| Formula | Space group | System | Functional | Calculated band-gap energy [eV] | measured |
|---|---|---|---|---|---|
| δ-Pd2Al3 | - | at 1.5 GPa | HSE06 | 0.00 | - |
| Ba1 Bi2 Ca4 O2 | Pmm2 | - | HSE06 | 0.91 | - |
| Al1 Be2 Cu1 S4 | I-42m | - | HSE06 | 3.43 | - |
| Au1 Br2 Cl1 K4 | P2/m | on the lattice of Rb4AuBr2Cl | HSE06 | 3.77 | - |
| cubic Zr2C | Fd-3m | - | HSE06 | 0.00 | - |
| YAlWS6 | P312 | - | LMBJ | 0.51 | - |
| Ag2ThBr6 | P-31m | - | r²SCAN+D3(BJ) | 3.33 | - |
| ZnCd2C3N6 | C2/m | at 16 GPa | HSE06 | 3.40 | - |
| Ge1 Hf1 Ir1 Li1 | F-43m | - | HSE12 | 2.29 | - |
| MgSnP2 | I-42d | - | HSE06 | 2.12 | - |
| As1 B1 Mg3 O3 | P63/mmc | - | HSE06 | 1.50 | - |
| Rb1 Sc1 Se2 | P-3m1 | on the lattice of KScSe2 | GW (G0W0@HSE06) | 3.24 | - |
| Ir1 O4 P1 | I41md | - | HSE06 | 2.41 | - |
| Ag3 Au1 Sc2 | P4mm | - | HSE06 | 0.00 | - |
| K2PbGeBr6 | R3 | at 3 GPa | DD-RSH-CAM | 2.93 | - |
| Bi1 Na2 Rb1 | Fm-3m | - | r²SCAN+D3(BJ) | 0.67 | - |
| Ga3PAs2 | I-4m2 | -1.2% biaxial strain in the (001) plane | HSE06 | 1.89 | - |
| Ge1 Pt1 Zr1 | F-43m | - | r2SCAN | 1.36 | - |
| 2H-NbS2 | P63/mmc | -2.4% biaxial strain in the (0001) plane | r²SCAN+rVV10 | 0.00 | unstrained NbS2 (2H, P63/mmc): band gap 0 eV (a metal, no gap) |
| B2 Mg1 S1 Se3 | Cm | - | HSE06 | 2.31 | - |
| O3 Sb1 Sc1 | C2/m | - | PBEsol | 1.99 | - |
| Se5 Sn3 Te1 | R3 | +1.5% biaxial strain in the (0001) plane, other dimensions held | HSE06 | 0.93 | - |
| HfSiO4 | I41/amd | +3% biaxial strain in the (001) plane | DSH | 8.46 | unstrained HfSiO4 (amorphous): band gap 6.0 eV |
| wurtzite GaN | P63mc | - | DD-r²SCANH | 3.54 | band gap 3.45 eV (wurtzite, 298 K) |
| B1 CaO | - | +2% biaxial strain in the (110) plane | HSE06 | 5.18 | unstrained CaO (Fm-3m): optical gap 6.9 eV (at an unstated temperature) |
| Cu2CdSnTe4 | I-42m | +0.8% uniaxial strain along [001] | revPBE0 | 1.36 | - |
| Be5 S1 Se4 | R3m | - | PBEsol | 2.40 | - |
| Mg1 O2 Zn1 | P3m1 | - | HSE06 | 3.52 | Mg0.5Zn0.5O (alloy): band gap 4.5 eV (film) |
| Nb2 Pd1 | Fmmm | +1% biaxial strain in the (100) plane, other dimensions held | HSE06 | 0.00 | - |
| Pb5Si3 | Pm | - | LDA | 0.00 | - |
| Al1 In4 N5 | R3m | - | r²SCANh | 0.90 | - |
| Hg2 Pb5 S6 Se1 | Imm2 | - | PBEsol | 0.65 | - |